DFT results

crystal, symmetry, method, average volume per atom [A^3/atom], observed
trigonal Co1 Na1 S2, P-3m1, r2SCAN+rVV10, 15.9, -
tetragonal Ac1 Bi2 I1 O4, P4/mmm, r2SCAN+D4, 20.0, -
cubic Mg2 S4 Si1, Fd-3m, r2SCAN+rVV10, 18.6, -
trigonal K3 O8 V2 Y1, P-3m1, DFT (r2SCAN), 16.3, "volume = 16.37 Å³/atom (293 K, diffraction)"
tetragonal Cu1 Eu1 Ga3, I4mm, DFT (r2SCAN), 18.7, "volume = 19.39 Å³/atom (293 K, diffraction)"
Cs2S3, Cmc21, r2SCAN+rVV10, 33.4, volume = 34.21 Å³/atom (diffraction)
tetragonal cadmium indium sulfide, I-4, HSE06+D3, 24.7, CdIn2S4 (Fd-3m): volume = 22.48 Å³/atom (diffraction)
YBi2O4Br, P4/mmm, r2SCAN+rVV10, 17.1, volume = 17.10 Å³/atom (diffraction)